Within r²SCAN, Sr2CuMn3P4 (P-4m2) is found to have a DOS within ~0.2 eV of EF of 0.533 states/eV per atom, a spin polarization P close to the Fermi level of -67.05 % and a largest local spin magnetic moment μ_spin of 4.169 μ_B.
H₄FeNBr₃ (P6₃, No. 173) was studied in PET-OMat-S (machine-learned potential), where its volume equals 17.2 A^3/atom.
Within MACE-MPA-0 (machine-learned potential), Fe₂Co₃Ge (P3̄m1, No. 164) is found to have a lowest zone-center optical phonon frequency (negative if imaginary) of 141.2 1/cm.
SrCuSF (P4/nmm, No. 129) (-3.6% uniaxial strain along [001], other dimensions held) was studied in GGA-PBEsol, where its threshold energy for strong absorption (10 per micrometer) equals 2.848 eV, its spectral reflectance at 589 nm equals 22.45 %, its real refractive index (589 nm) equals 2.798, its extinction coefficient k at 589 nm equals 0.087, its real refractive index (193 nm) equals 2.159 and its extinction coefficient k at 193 nm equals 0.854.
Within r²SCAN, Sr2RhH5 (I4mm) is found to have a calculated E_gap of 0.75 eV.
Within GGA-PBEsol, Ru₂VO₆ (P4₂/mnm, No. 136) is found to have a B0 of 279 GPa.
TaAsSe (Immm, No. 71) (on the lattice of TaAsTe) was studied in HSE, where its DOS within ~0.2 eV of EF equals 0.311 states/eV per atom.
PtIr₃Al₄ (Im3̄m, No. 229) was studied in GGA-PBEsol, where its formation energy per atom equals -0.89 eV atom⁻¹.
germanium-IV was studied in Tersoff (force field), where its lowest zone-center optical phonon frequency (negative if imaginary) equals 112.5 1/cm.
Within PET-OMAD-S (machine-learned potential), CsInCdCl₆ (P312, No. 149) (remark: without LO-TO splitting) is found to have a highest-frequency Γ mode without LO–TO splitting of 260 1/cm.
Within DFT-LDA, scheelite-type calcium molybdate (+1% biaxial strain in the (001) plane) is found to have a volume of 12.4 A^3/atom. When unstrained CaMoO4 (I41/a) is measured, the volume is 12.98 Å³/atom (diffraction).
ZrPd₂PtSi₄ (Pm, No. 6) was studied in MACE-MPA-0 (machine-learned potential), where its modulus of rigidity (Hill average) equals 43.07 GPa, its VRH Young's modulus equals 115.6 GPa, its Poisson's ratio (Hill) equals 0.342, its longitudinal wave speed cL in a polycrystal equals 4.722 km s⁻¹, its polycrystalline shear wave velocity equals 2.314 km s⁻¹ and its Debye temperature (elastic) equals 308.5 K.
Within MACE-MPA-0+D3(BJ) (machine-learned potential), ScPb₂TaO₆ (I4/m, No. 87) is found to have a formation energy per atom of -2.58 eV atom⁻¹.
LaCrO₃ (lanthanum chromite) (Imma, No. 74) was studied in r²SCAN (remark: doubtful), where its CBM effective mass equals 0.89 m_0.
Within HSE06+D3(BJ), C₂₆H₂₆F₂N₂S₃ (P1̄, No. 2) is found to have a calculated lowest direct band-gap energy E_dir of 1.656 eV.
Within r²SCAN, ordered LaZnAl₀.₇₅In₀.₂₅ (Pm, No. 6) is found to have a minimum first-shell distance around In of 2.739 angstrom and a d_max from In to its first coordination shell of 3.499 angstrom.
Within optPBE-vdW, Ni5Ge (Cmme) (spins ferromagnetic) (remark: doubtful: it includes the strain energy of another functional's geometry) is found to have a formation energy per atom of -0.13 eV atom⁻¹.
Ag2ZnSc2S5 (Cm) was studied in r²SCAN, where its volume equals 23.2 A^3/atom.
Ga₄Al₃N₂As₅ (R3m, No. 160) was studied in PET-OMAD-S (machine-learned potential) (remark: without LO-TO splitting), where its highest-frequency Γ mode without LO–TO splitting equals 704 1/cm.
PbSnSSe (Pmm2, No. 25) was studied in CAM-B3LYP, where its calculated lowest direct band-gap energy E_dir equals 3.172 eV.
Within GGA-PBEsol, Cd₆BeS₃Te₄ (R3m, No. 160) (at 4 GPa) is found to have a volume of 26.4 A^3/atom.
Within PET-MAD-S 1.6+D3(BJ) (machine-learned potential), Au₈SF₆ (R3̄, No. 148) is found to have a modulus of rigidity (Hill average) of 10.04 GPa, a VRH Young's modulus of 29.07 GPa, an elastic stiffness c11 of 107.3 GPa, an elastic stiffness c12 of 90.67 GPa, an elastic stiffness c13 of 85.16 GPa and an elastic stiffness c33 of 99.02 GPa.
Within r²SCAN, Pb₂BiNbO₆ (C2/m, No. 12) is found to have a threshold energy for strong absorption (10 per micrometer) of 3.064 eV, a spectral reflectance at 589 nm of 23.56 %, a real refractive index (589 nm) of 2.887, an extinction coefficient k at 589 nm of 0.001, a real refractive index (193 nm) of 2.200 and an extinction coefficient k at 193 nm of 1.697.
ordered Sr₂Ir₂GaSn₀.₅Ge₀.₅ (I4mm, No. 107) was studied in DFT-LDA (remark: doubtful: it includes the strain energy of another functional's geometry), where its formation energy per atom equals -0.51 eV atom⁻¹.
Within HSE, Ta₂W₃Co₄ (P3̄m1, No. 164) (on the lattice of Ta2W3Mo4) is found to have a DOS within ~0.2 eV of EF of 0.367 states/eV per atom, a spin polarization P close to the Fermi level of 30.45 % and a largest local spin magnetic moment μ_spin of 2.055 μ_B.
Within GGA-PBEsol, TiNb₂Si₃Ge₃ (C2, No. 5) is found to have a volume of 15.0 A^3/atom.
ScTiPd₆ (P4/mmm, No. 123) (+2% biaxial strain in the (001) plane) was studied in r²SCAN (remark: doubtful), where its DOS within ~0.2 eV of EF equals 0.423 states/eV per atom.
Within GGA-PBEsol, AuGaClBr₃ (P1, No. 1) (remark: without LO-TO splitting) is found to have a highest-frequency Γ mode without LO–TO splitting of 383 1/cm.
Within GGA-PBEsol, α-PbO2-type tin dioxide (+2.4% uniaxial strain along [001], other dimensions held) is found to have a threshold energy for strong absorption (10 per micrometer) of 3.197 eV, a spectral reflectance at 589 nm of 15.57 %, a real refractive index (589 nm) of 2.281, an extinction coefficient k at 589 nm of 0.202, a real refractive index (193 nm) of 2.212 and an extinction coefficient k at 193 nm of 0.874. As measured, unstrained SnO2 (P42/mnm) has a refractive index of 2 (at 589 nm).
Within PET-MAD-S 1.6+D3(BJ) (machine-learned potential), Zn₆SSe₂Te₃ (Aem2, No. 39) is found to have a volume of 24.5 A^3/atom.
CaH₂ (calcium hydride) (Fm3̄m, No. 225) was studied in PBEsol+D3 (remark: doubtful: it includes the strain energy of another functional's geometry), where its total-energy difference E − E_P63/mmc equals 14.27 meV/atom.
Ta₂WMo₆ (C2/m, No. 12) was studied in EAM (force field), where its modulus of rigidity (Hill average) equals 113.6 GPa, its VRH Young's modulus equals 297.4 GPa, its Poisson's ratio (Hill) equals 0.309, its longitudinal wave speed cL in a polycrystal equals 5.653 km s⁻¹, its polycrystalline shear wave velocity equals 2.974 km s⁻¹ and its Debye temperature (elastic) equals 392.0 K.